Simulation summary

NaCl-type SrSe, -3.6% biaxial strain in the (001) plane, other dimensions held / DSH / theoretical E<sub>gap</sub>: 3.47 eV; vs measured: unstrained SrSe (Fm-3m): band gap 3.81 eV (single crystal, optical spectra)